DFT results

We ran r²SCAN on As3 Mo1 Ta1 W1 (Amm2) and found that its volumetric mass density is 11.42 g/cm³, its nearest-neighbor distance averaged over all atoms is 2.569 Å, its a-axis length is 3.367 Å, its lattice parameter b is 3.371 Å, its c is 17.56 Å and its ⟨dNN⟩ (As site, 6-fold coordination) is 2.575 Å.
When Br3 Cs1 Cu2 (Cmcm) (+1% uniaxial strain along [010]) is calculated with PBE+D3(BJ), the effective mass of electrons is 0.33 mₑ.
We ran PBE+D3 on In2GaAs3 (I-4m2) and found that its formation energy is -0.27 eV/atom.
When Cl1 I1 Tl2 (Amm2) is calculated with HSE06@PBE, the calculated minimum direct band gap is 2.257 eV.
When SrVO2Se (P4/mmm) (on the lattice of SrNbO2Se) is calculated with PW91, the N(E) within ~0.2 eV of EF is 0.387 states/eV per atom.
When Bi4 Nb3 Ta1 (Pmm2) (at 3 GPa) is calculated with WC, the atomic volume is 22.3 A^3/atom.
We ran r²SCAN on Ca1 O4 Zn3 (Amm2) (-1% biaxial strain in the (010) plane) (remark: doubtful) and found that its hole effective mass (harmonic mean over directions) is 0.844 mₑ.
When Br2 Cu1 F2 Sb1 (Pmn21) is calculated with PET-MAD-S 1.6+D3(BJ) (machine-learned potential), the formation energy is -1.28 eV/atom.
We ran rev-vdW-DF2 on O2 Sn1 Zn1 (Pmma) and found that its formation energy is -1.27 eV/atom.
We ran PBE on O12 Ru2 Sr6 Zn1 (C2/m) (+0.75% biaxial strain in the (001) plane) and found that its strain energy Es is 0.787 meV atom⁻¹ and its mean in-plane stress (negative in compression) is 1.364 GPa.
When B1 N1 (P63/mmc) (+0.5% biaxial strain in the (0001) plane) is calculated with vdW-DF-C09, the effective mass of electrons is 0.54 mₑ.
When Co1 Fe1 Mn1 Pt1 (Pmmm) is calculated with SevenNet-0 (machine-learned potential) (remark: not the ground state), the atomic volume is 12.4 A^3/atom.
In experiments on unstrained Te (crystalline tellurium (helical chains), P3121), the highest zone-centre phonon is 144 cm⁻¹ (Raman spectroscopy). When Te-I (+2.4% uniaxial strain along [0001]) is calculated with r2SCAN+rVV10 (remark: without LO-TO splitting), the highest Γ-point phonon frequency is 133 cm^-1.
We ran GFN1-xTB (tight binding) on wurtzite CuCl (P63mc) (+0.5% biaxial strain in the (0001) plane) and found that its strain energy Es is 0.240 meV atom⁻¹ and its mean in-plane stress (negative in compression) is 0.367 GPa.
We ran PBEsol on Fe1 Mn1 Ni1 O4 (Imma) (-0.8% uniaxial strain along [100]) and found that its maximum first-shell bond length around iron is 1.897 Å and its mean ε_trans is 0.282 %.
When As4Se4 (monoclinic, P21/c) is measured, the formation enthalpy is -154 kJ/mol (298.15 K). We ran RPBE+D3 on AsSe (P-3m1) (remark: doubtful: it includes the strain energy of another functional's geometry) and found that its formation energy is -0.09 eV/atom.
We ran PET-OMat-S (machine-learned potential) on Co1 Cu1 Pd1 Sn1 (Pmm2) and found that its formation energy is -0.05 eV/atom.
When In4 Se3 (Pnnm) (+1.2% biaxial strain in the (001) plane) is calculated with PBEsol, the maximum first-shell bond length around selenium is 3.123 Å and the perpendicular strain ε⊥ along the (001) normal is -0.947 %.
We ran rSCAN on a sheet of Re1 Se1 Te1 (remark: doubtful) and found that its vacuum work function is 3.72 eV.
We ran MACE-MPA-0 (machine-learned potential) on B4 W1 (Immm) (remark: without LO-TO splitting) and found that its highest Γ-point phonon frequency is 819 cm^-1.
When MnPS3 (C2/m) (+0.75% uniaxial strain along [010]) is calculated with r2SCAN+rVV10, the magnetic moment is 0.00 μB per atom.
In the lab, C1 K1 (I41/acd) shows a volume of 26.00 Å³/atom (diffraction). We ran MACE-MPA-0 (machine-learned potential) on C1 K1 (I41/acd) and found that its atomic volume is 26.2 A^3/atom.
We ran LDA on Bi1 Cs2 S6 Ta1 (Fm-3m) (on the lattice of Cs2TaNbS6) and found that its calculated energy gap is 0.00 eV.
In the lab, BP (F-43m) shows a band gap of 2.0 eV (adamantine, 300 K). We ran GW (G0W0@PBE) on zinc-blende BP (F-43m) and found that its calculated energy gap is 1.98 eV.